{"compound": "PbSrBa2Se4", "space_group": "No. 10", "system": "(001)-plane biaxial strain: +2.25%, cell clamped out of plane", "method": "evGW0@r²SCAN", "theoretical min. direct gap [eV]": 3.192}
{"compound": "RuMgSi2O6", "space_group": "No. 12", "method": "HSE03", "theoretical min. direct gap [eV]": 2.778, "directionally averaged hole effective mass (harmonic mean) [m₀]": 2.348}
{"compound": "Mg2PbZnSe4", "space_group": "I-42m", "system": "on the lattice of Mg2HgZnSe4", "method": "HISS+SOC", "theoretical min. direct gap [eV]": 2.424}
{"compound": "BiSr2SbO6", "space_group": "No. 148", "method": "EV93", "theoretical min. direct gap [eV]": 3.172}
{"compound": "Cd3STe2", "space_group": "No. 44", "system": "(001)-plane biaxial strain: -3%, cell clamped out of plane", "method": "DFT-r2SCAN", "theoretical min. direct gap [eV]": 1.086}
{"compound": "CaLi2Na2P2", "space_group": "No. 166", "system": "under uniaxial strain of -2.4% in the [1-100] direction", "method": "RS-DDH", "theoretical min. direct gap [eV]": 2.095}
{"compound": "ZnO", "space_group": "No. 160", "system": "under uniaxial strain of +3% in the [0001] direction", "method": "AM05", "theoretical min. direct gap [eV]": 0.690, "lab value": "unstrained ZnO (P63mc): band gap 3.37 eV (powder, 10 K, photoluminescence)"}
{"compound": "ZnMgLi2As2", "space_group": "No. 115", "method": "mBJ", "theoretical min. direct gap [eV]": 1.952}